Computed values

| formula | space group | system | theory | remark | result | measured |
|---|---|---|---|---|---|---|
| cubic MgO4Zn3 | P-43m | - | AM05 | - | theoretical bandgap energy 1.35 eV | MgO4Zn3 (alloy, P63mc): band gap 3.83 eV (film, optical absorption) |
| orthorhombic As2S3 | Pnma | - | DFT-LDA | without LO-TO splitting | ω_max(Γ) 379 cm⁻¹ | - |
| tetragonal Al2PtRh | I4/mmm | - | DFT (PBEsol) | - | bulk modulus 209 GPa | - |
| rhombohedral As3ScTe6 | R3m | - | DFT-LDA | - | hole conductivity effective mass (directional harmonic mean) 0.184 m_e; Hill shear modulus 27.13 GPa; E_VRH 67.32 GPa; single-crystal elastic constant C11 96.35 GPa; single-crystal elastic constant C12 24.95 GPa | - |
| rhombohedral BeLiP | R-3m | - | PBEsol on HSE06 bands + SOC | doubtful | μn (directional avg., T = 300 K) 392.9 cm²/Vs; electron mobility (⊥ c, 300 K) 413.2 cm²/Vs; electron mobility (∥ c, 300 K) 352.3 cm²/Vs; direction-averaged hole drift mobility at 300 K 175.5 cm²/Vs; basal-plane hole mobility at 300 K 239.9 cm²/Vs; μh,c (300 K) 46.66 cm²/Vs | - |
| hexagonal As2BaTi | P6_3/mmc | +3.6% equibiaxial strain in (0001), other strain components zero | HISS | - | theoretical bandgap energy 0.00 eV | - |
| IrAlF6 | R-3 | - | vdW-DF2 | - | average electron effective mass 4.12 m_e | - |
| monoclinic Al2Na2SSe3 | C2 | - | DFT (PBEsol) | doubtful | hole conductivity effective mass (directional harmonic mean) 0.602 m_e | - |
| tetragonal Cu2RhW | P4/mmm | - | DFT (PBEsol) | - | electron-phonon resistivity at 300 K 38.3 μΩ-cm | - |
| monoclinic HfMg2N4Ti | P2/m | - | PET-OMat-S (machine-learned potential) | - | bulk modulus 195 GPa | - |
| MgCdPtO4 | Imma | - | r2SCAN meta-GGA | - | relative permittivity εr (electronic contribution, averaged over directions) 5.017; static refractive index n(0) averaged over directions 2.240 | - |
| CaLaAl2Si2 | P-3m1 | - | DFT (PBEsol) | - | theoretical bandgap energy 0.00 eV | - |
| Tl2HSBr | P21/m | +2% uniaxial strain along [100] | DFT (PBEsol) | - | static εr 30.6 | - |
| hexagonal FeGeN2 | P6_3/mmc | - | DFT-LDA | - | near-Fermi-level density of states (DOS, window half-width ≈ 0.2 eV) 0.541 states/eV per atom; spin polarization P close to the Fermi level -12.66 %; max. atomic spin moment ms 1.361 μB | - |
| cubic HfNb3P4 | Pm-3m | - | HSE06 hybrid DFT | - | theoretical bandgap energy 0.00 eV | - |
| tetragonal K3O4V | I-42m | (001) plane strained biaxially by +2% | LC-ωPBE | - | theoretical Eg^dir 10.69 eV | - |
| rhombohedral CuLaO3 | - | - | vdW-DF | - | V/N 12.5 Å3/atom | volume 11.54 Å³/atom (diffraction) |
| tetragonal Au2CuFe | P4/mmm | - | r2SCAN meta-GGA | - | volumetric mass density 14.37 g/cm³; mean NN distance 2.711 Å; a-axis length 2.841 Å; c 7.346 Å; ⟨d⟩ from the Au site to its 12 NNs 2.762 Å | - |
| monoclinic Au2Cu3Sn | C2/m | - | DFT (PBEsol) | - | near-Fermi-level density of states (DOS, window half-width ≈ 0.4 eV) 0.302 states/eV per atom | - |
| orthorhombic C2N2NbV3 | Pmm2 | - | rVV10 | - | V/N 9.8 Å3/atom | - |
| orthorhombic AlGa3Sb4 | Amm2 | [001] axis strained uniaxially by +2.4% | SOGGA | without LO-TO splitting | ω_max(Γ) 324 cm⁻¹ | - |
| monoclinic Ca2NbO3 | C2/m | - | r2SCAN meta-GGA | - | Hill shear modulus 79.28 GPa; E_VRH 204.4 GPa; highest Γ-point phonon frequency of the simulation cell 523.2 cm⁻¹; Voigt-Reuss-Hill Poisson ratio ν_VRH 0.289; polycrystalline longitudinal elastic wave velocity vl 7.348 km/s; polycrystalline transverse sound velocity 4.001 km/s | - |
| tetragonal AgGaPdPt | I4/mmm | (001) plane strained biaxially by +1% | r2SCAN meta-GGA | - | a-axis length 4.167 Å; c 14.19 Å; volumetric mass density 12.92 g/cm³; mean NN distance 2.658 Å; shortest bond length from Pd to its first coordination sphere 2.618 Å; maximum first-shell Pd–neighbour separation r_max 3.101 Å | - |
| AuBS2 | P21 | - | PET-OMAD-S (machine-learned potential) | - | V/N 17.5 Å3/atom | - |